| Crystal | Space group | System | Method | Remark | Result | experiment |
|---|---|---|---|---|---|---|
| Hf3Ta2WN6 | #156 | +3% uniaxial strain along [11-20] | r2SCAN meta-GGA | - | 589 nm refractive index 2.912; 193 nm refractive index 2.523 | - |
| HfTi4N5 | #139 | - | r2SCAN+SOC | - | theoretical VBM–CBM gap 0.00 eV | - |
| C6H11NSe5 | #1 | at 6 GPa | r2SCAN+D3(BJ) | - | volume 10.2 Å3/atom | - |
| MnTe5 | #65 | - | DFT-LDA | not the ground state; doubtful: it includes the strain energy of another functional's geometry | heat of formation 0.09 eV atom⁻¹ | - |
| B5AlN4P2 | #146 | - | GGA-PBEsol | - | median energy of optical transitions 6.718 eV | - |
| Sr4Ir4Ga2SiGe | #107 | +2.4% uniaxial strain along [100], other dimensions held | PET-OMAD-S (machine-learned potential) | - | E_strain 6.041 meV per atom; applied uniaxial stress (σ > 0 for tension) 3.461 GPa | - |
| BaPdSn2 | #15 | - | PET-MAD-S 1.6 (machine-learned potential) | - | ΔE relative to Cmcm 57.95 meV per atom | - |
| Rh2O3(II)-type gallium oxide | - | - | GGA-PBEsol | - | volume 9.5 Å3/atom | Ga2O3 (C2/m): volume 10.44 Å³/atom (273 K, diffraction) |
| TiRuO3 | R3c | - | PBEsol+U | - | conduction-band effective mass 1.67 m_0 | - |
| NdZnPO | #166 | - | GGA-PBEsol | - | heat of formation -1.83 eV atom⁻¹ | - |
| Fe2Pd9Bi | #139 | at 2.5 GPa | GGA-PBEsol | not the ground state | N(E) within ~0.4 eV of E_F 0.899 states/eV per atom; spin polarisation near the Fermi level -46.31 %; maximum local spin moment 3.376 μB | - |
| BaCF | #12 | +3% shear strain between [100] and [010] | GGA-PBEsol | - | theoretical VBM–CBM gap 3.15 eV | - |